the WZ GaAs (11-20) surface (6.0 Å thick) was studied in PBEsol, where its ionisation energy equals 5.34 eV. As measured, GaAs (F-43m) has an ionisation energy of 5.5 eV (photoemission threshold).
cubic AgLiS (space group F-43m) was studied in PBE, where its average volume per atom equals 18.1 Å^3/atom.
Zn substituting for In in Y3In2N5 (space group R-3m) (1 in 6) was studied in PBE, where its calculated widest band gap in the vicinity of the Fermi level equals 1.606 eV and its calculated HOMO-LUMO energy gap ΔEHL equals 0.000 eV.
Within PBEsol, the (010) surface of W3Mo2 (space group Fmmm) (4.5 Å film) is found to have an average nearest-neighbor distance ⟨dNN⟩ of 2.569 Å, a slab thickness d between the centres of the outermost atoms of 2.139 Å and a shortest interatomic contact of 2.503 Å.
Within LDA, MoWFe2Ga4Ge4 (space group I-42m) is found to have an enthalpy of formation of -0.03 eV atom⁻¹.
Within LDA, the (001) surface of MnFeO2 (space group I41/amd) (8.9 Å film) is found to have a magnetization M of 2.10 μB/atom.
Within PBEsol, the L12 AlCu3 (111) surface (8.5 Å thick) is found to have a work function of 4.75 eV.
monoclinic W2Mo3 (space group C2/m) was studied in PET-OMat-S (machine-learned potential), where its enthalpy of formation equals -0.01 eV atom⁻¹.
A sheet of Sb2Se3 (space group Pnma) (2 layers) was studied in PBE+D3, where its electron affinity χ equals 4.39 eV. In the lab, Sb2Se3 (Pnma) shows an electron affinity of 4.15 eV.
Within PBE+D3, SrAl2Si2 (space group P-3m1) is found to have a near-Fermi-level density of states (DOS, window half-width ≈ 0.2 eV) of 0.106 states/eV per atom.
Within PBE, a sheet of HfTaSe4 is found to have a mean in-plane stiffness (2D Young's modulus) of 72.50 N/m.
the orthorhombic InAl2As2Sb (100) surface (space group Imm2) (6.3 Å thick) was studied in PET-OMAD-S (machine-learned potential), where its surface energy σ equals 0.62 J m⁻².
Within r²SCAN+rVV10, the ilmenite NaBiO3 (11-20) surface (11.2 Å thick) is found to have a surface energy σ of 1.17 J m⁻².
F on the N site (F_N) (site 2 of 3) in monoclinic HfZrTiN3 (space group C2) (substitution level 1/15) was studied in LDA, where its near-Fermi-level density of states (DOS, window half-width ≈ 0.4 eV) equals 0.398 states/eV per atom.
The (10-10) surface of TaNb2C3 (space group P-3m1) (5.5 Å film) was studied in PBE, where its work function equals 4.02 eV.
Within PBEsol, the rock-salt ScN (001) surface (space group Fm-3m) (6.8 Å thick) is found to have an ionisation energy of 3.27 eV.
Within PBE+D3(BJ), Bi on the Hf site (Bi_Hf) in 1T-HfSe2 (space group P-3m1) (substitution level 1/9) is found to have a calculated widest band gap in the vicinity of the Fermi level of 0.459 eV and a calculated HOMO-LUMO energy gap ΔEHL of 0.000 eV. When undoped HfSe2 (CdI2-type layered hexagonal, P-3m1) is measured, the band gap is 1.22 eV (single crystal, 300 K, optical absorption).
Within PBE, Pt on the Co site (Pt_Co) in cubic Fe7Co (space group Im-3m) (substitution level 1/4) is found to have a near-Fermi-level density of states (DOS, window half-width ≈ 0.4 eV) of 0.919 states/eV per atom, a near-EF spin polarization of 11.01 %, a net spin magnetization integrated over the cell of 67.53 μB and a maximum spin magnetic moment on a single atom of 2.290 μB.
the monoclinic Pb5S4Se (010) surface (space group C2/m) (8.6 Å thick) was studied in rSCAN, where its ionisation energy equals 4.91 eV.
B on the Al site (B_Al) in trigonal InGaAlN3 (space group P3m1) (substitution level 1/4) was studied in HSE06@PBE, where its calculated widest band gap in the vicinity of the Fermi level equals 1.766 eV and its calculated HOMO-LUMO energy gap ΔEHL equals 1.766 eV.
Within PBE, Al on the C site (Al_C) in orthorhombic Ge2SiC (space group Pmm2) (substitution level 1/8) is found to have a unit cell dimension a of 3.536 Å, a b-axis length of 3.699 Å, a lattice parameter c of 5.269 Å, an average bond length at the dopant site (4 nearest neighbors) of 2.461 Å and a lattice volume change on a per-atom basis of 4.989 %.
the tetragonal ZrO2 (100) surface (7.2 Å thick) was studied in PBEsol, where its electron affinity χ equals 2.47 eV. In the lab, ZrO2 (phase not stated) shows an electron affinity of 2.4 eV.
Zr2SiGeO8 (space group I-4) was studied in rigid-ion Morse (force field), where its E_mix (ref. ZrGeO4 and ZrSiO4, both I41/a) equals 4.209 meV/atom.
A neutral S-on-Se antisite (site 1 of 3) in Mo2SSe3 (space group P3m1) (24-atom cell, from the pure elements) was studied in MS2 (remark: doubtful: it includes the strain energy of another functional's geometry), where its formation energy E_f equals -0.35 eV.
Within RPBE, Sb on the Ge site (Sb_Ge) (site 1 of 2) in monoclinic Ge3Si3N8 (space group C2) (substitution level 1/6) is found to have a net spin magnetization integrated over the cell of 0.944 μB and a maximum spin magnetic moment on a single atom of 0.220 μB.
Rb substituting for K in KBiF6 (space group Ia-3) (1 in 4) was studied in PBE, where its unit cell dimension a equals 10.74 Å, its average bond length at the dopant site (6 nearest neighbors) equals 2.848 Å and its lattice volume change on a per-atom basis equals 2.326 %.
the orthorhombic FeCoPd2 (110) surface (space group Pmmm) (8.7 Å thick) was studied in PBE, where its work function equals 4.83 eV.
The (001) surface of MnP-type NiSi (space group Pnma) (5.5 Å film) was studied in PBEsol, where its work function equals 4.34 eV. Experimentally, NiSi (Pnma) has a work function of 4.84 eV.
Within PBEsol, PtNiAl3 (space group P3m1) (remark: without LO-TO splitting) is found to have an ω_max(Γ) of 383 1/cm.
Within r2SCAN, monoclinic In2Al2N3P (space group Cm) is found to have a calculated HOMO-LUMO energy gap ΔEHL of 0.099 eV.
A two-dimensional crystal of monoclinic WMoO4 (space group Cm) (1L nanosheet) was studied in PET-OMAD-S+D3(BJ) (machine-learned potential), where its cleaving energy equals 0.55 J m⁻².
triclinic LaB2O4Br (space group P-1) was studied in MACE-MPA-0 (machine-learned potential), where its average volume per atom equals 14.5 Å^3/atom.